Crystal & Space group & System & Theory & Remark & Result & experimental value \\
\hline
kesterite copper zinc tin selenide & - & -0.75% equibiaxial strain in (001) & PBEsol & - & cell length a 5.616 Å; c-axis lattice parameter 11.43 Å; crystal density 5.779 g cm⁻³; mean nearest-neighbour distance 2.414 Å; minimum first-shell distance around Se 2.379 Å; longest Se–neighbour distance in the first coordination sphere 2.587 Å & Cu2ZnSnSe4 (tetragonal, I-4): density = 5.657 g/cm³ (single crystal, grown by chemical transport, X-ray density); unstrained Cu2ZnSnSe4 (I-4): a = 5.693 Å (neutron powder diffraction) \\
MnFe2Si & Fm-3m & -2% uniaxial strain along [111] & PET-OMat-S (machine-learned potential) & - & strain energy per atom 6.217 meV/atom; uniaxial stress (+ tensile, − compressive) -9.253 GPa & - \\
In2AlBN4 & Cm & - & PBEsol & - & enthalpy of formation -0.31 eV atom⁻¹ & - \\
copper monoxide & P4_2/mmc & +2% equibiaxial strain in (001) & PBE & - & mean atomic volume 11.6 Å³ per atom & unstrained CuO (C2/c): volume = 10.13 Å³/atom (diffraction) \\
VCr2Sn & Fm-3m & - & r2SCAN & doubtful & K_0 122 GPa & - \\
cinnabar-type mercury monoxide & - & - & LDA & - & mean atomic volume 15.4 Å³ per atom & HgO (Imm2): volume = 16.13 Å³/atom (diffraction) \\
caesium lead chloride & Pm-3m & lattice parameters set to CsPbBr3 values & RPBE & - & K_0 9 GPa & unstrained CsPbCl3 (3D perovskite, Pnma): bulk modulus = 25.4 GPa (single crystal, equation-of-state fit to published single-crystal X-ray data) \\
BiScAl2O6 & I-42m & - & LDA & - & m_h* (harmonic average over directions) 0.973 m_0 & - \\
ordered Mg0.5Zn0.5Se & R3m & - & PBE & - & m_h* (harmonic average over directions) 0.321 m_0; G_VRH 20.18 GPa; Young's modulus (Voigt–Reuss–Hill average) 53.35 GPa; C11 82.06 GPa; C12 35.69 GPa & - \\
ordered SnZr0.5Hf0.5O3 & P4/mmm & - & PBE & - & crystal density 6.946 g cm⁻³; mean nearest-neighbour distance 2.250 Å; cell length a 4.162 Å; c-axis lattice parameter 8.325 Å; average Sn-site bond length (12 nearest neighbors) 2.943 Å & - \\
GeSi2 & I-4m2 & -1% equibiaxial strain in (001) & PBEsol & without LO-TO splitting & highest optical phonon frequency at Γ 484 cm-1 & - \\
Ba2HfMnO6 & P4/mmm & - & rSCAN & not the ground state; doubtful & density of states within about 0.2 eV of the Fermi energy 0.148 states/eV per atom; spin polarization near the Fermi level -5.95 % & - \\
α-calcium difluoride & - & - & PBE & without LO-TO splitting & highest optical phonon frequency at Γ 307 cm-1 & highest zone-centre phonon = 320 cm⁻¹ (fluorite, Raman spectroscopy) \\
In3Al3N2P4 & P3m1 & - & MACE-MPA-0 (machine-learned potential) & - & C44 30.73 GPa & - \\
Zr2Ti2Fe5Ni3 & P63/mmc & - & PBE & - & maximum site-projected spin moment 1.750 μB & - \\
NaYAsBr & P4/mmm & -2% equibiaxial strain in (001) & optB88-vdW & - & mean atomic volume 24.5 Å³ per atom & - \\